Computed values

At the DFT (LDA) level, GeS (P21/m) shows a volume of 22.5 Å³ per atom. When GeS (Pnma) is measured, the volume is 20.48 Å³/atom (diffraction). According to DFT-PBEsol, ZrNbRuC (P-6m2) has a volume of 14.3 Å³ per atom.